Computed values

B20-type RhGe / DFT-r2SCAN / volume 14.8 Å³ per atom [observed: RhGe (Pnma): volume = 15.01 Å³/atom (diffraction)]